DFT results

SrZrO₃ in P4mm was studied in MACE-MPA-0 (machine-learned potential), where its energy relative to the Amm2 phase equals -1.14 meV atom⁻¹. Within HSE06, ZrTiO4 in Cmmm (-2.4% biaxial strain in the (100) plane, other dimensions held) is found to have a calculated bandgap energy of 3.73 eV. Experiment gives unstrained ZrTiO4 (alloy, Pbcn) a band gap of 3.65 eV (diffuse reflectance at room temperature). Within MACE-MPA-0 (machine-learned potential), Al₄HfNbC₅ in R3m (remark: without LO-TO splitting) is found to have a highest-frequency Γ mode without LO–TO splitting of 692 cm-1. Within PBEsol, a nanosheet of InGaS₂ (remark: doubtful) is found to have an electron affinity of 4.52 eV. Within PET-OMat-S+D3(BJ) (machine-learned potential), Ca₂SeSO₆ in Pmn2₁ ((001)-plane biaxial strain: +2.4%) is found to have a volume per atom of 14.4 A^3/atom. Within r²SCAN, Cs₂TiBr₃I₃ in R3m (in the unit cell of Cs₂ZrBr₃I₃) is found to have a calculated lowest direct band-gap energy E_dir of 1.298 eV. Within PBE, Zn2GeSiN4 in P21 is found to have a shortest Ge–X distance (X in the first shell) of 1.859 Å and a distance from Ge to its farthest first-shell neighbor of 1.882 Å. Within PW91, Ag₃Cu₃Sn₂ in Pmm2 (remark: doubtful: it includes the strain energy of another functional's geometry) is found to have a formation energy from the elements of 0.08 eV per atom. Within PET-OMat-S (machine-learned potential), Ti₃MoAl₈ in Imm2 (-3% strain applied along the [100] axis) is found to have an E_strained − E_unstrained of 4.014 meV atom⁻¹ and a uniaxial stress σ (positive in tension) of -2.851 GPa. Within PBEsol, HgZnSSe in R3m is found to have a formation energy from the elements of -0.41 eV per atom. AlB₅N₃P₃ in Amm2 (external pressure of 6 GPa) was studied in PBE+D3(BJ) (remark: doubtful), where its electronic DOS in a window of about ±0.4 eV centered on the Fermi energy equals 0.125 states/eV per atom. MnS in P63/mmc (at 6 GPa) was studied in PBE, where its DOS(EF) equals 0.128 states/eV per atom and its largest local spin magnetic moment μ_spin equals 3.387 μ_B. Measurements on MnS (Fm-3m) at ambient pressure find an ordered moment of 4.54 μB (powder, for Mn, 4.2 K, neutron diffraction). Within PBEsol, alpha-W₂C in P3̄m1 ((0001)-plane biaxial strain: +0.8%) is found to have an electronic DOS in a window of about ±0.2 eV centered on the Fermi energy of 0.457 states/eV per atom, a mean magnitude of the group velocity on the Fermi surface of 6.933 10⁵ m/s, an E_strained − E_unstrained of 2.268 meV atom⁻¹ and a ⟨σ∥⟩ (tension positive) of 3.418 GPa. GaSb (+3% strain applied along the [001] axis) was studied in PBEsol, where its calculated bandgap energy equals 0.00 eV. As measured, unstrained GaSb (zinc blende, F-43m) has a band gap of 0.72 eV (300 K, optical absorption). Li₆Ni₂Tl₃ in R3̄m was studied in PBE, where its formation energy from the elements equals -0.12 eV per atom. 3R-GaSe was studied in PBE+D3(BJ), where its bulk modulus B0 equals 31 GPa. As measured, GaSe (P-6m2) has a bulk modulus of 34 GPa (give or take 2, by compression). K2TaNbO6 in R3m (-3% biaxial strain in the (11-20) plane) was studied in PBE, where its volume per atom equals 12.7 A^3/atom. Within PBE, Fe₂PtNi in P2/m ((001)-plane biaxial strain: -0.75%) is found to have an electronic DOS in a window of about ±0.2 eV centered on the Fermi energy of 0.863 states/eV per atom, a mean magnitude of the group velocity on the Fermi surface of 3.169 10⁵ m/s, a spin polarization P close to the Fermi level of -55.78 %, a largest local spin magnetic moment μ_spin of 2.799 μ_B, an E_strained − E_unstrained of 1.824 meV atom⁻¹ and a ⟨σ∥⟩ (tension positive) of -3.144 GPa. Within LDA, LiScCo₄Se₈ in F4̄3m (remark: doubtful) is found to have a hole effective mass (harmonic mean over directions) of 1.549 m0. Cd₂Zn₃Se₂Te₃ in Cm was studied in SevenNet-l3i5 (machine-learned potential), where its bulk modulus B0 equals 44 GPa. Within LAK, Pb₄C₃Ge in P3m1 (remark: doubtful: it includes the strain energy of another functional's geometry) is found to have a formation energy from the elements of 1.29 eV per atom. Within HSE06, C in R-3m (-1% biaxial strain in the (0001) plane) is found to have a calculated bandgap energy of 0.00 eV. Measurements on unstrained C (phase not stated) find a band gap of 5.5 eV (293 K, insulating carbon). Within LDA, Ta₃VO₁₀ in Pm ((001)-plane biaxial strain: +2.4%) is found to have a volume per atom of 13.4 A^3/atom. Within LDA, InF₃ in R3̄c (external pressure of 8 GPa) is found to have a volume per atom of 11.9 A^3/atom. When InF3 (R-3c) at ambient pressure is measured, the volume is 15.19 Å³/atom (diffraction).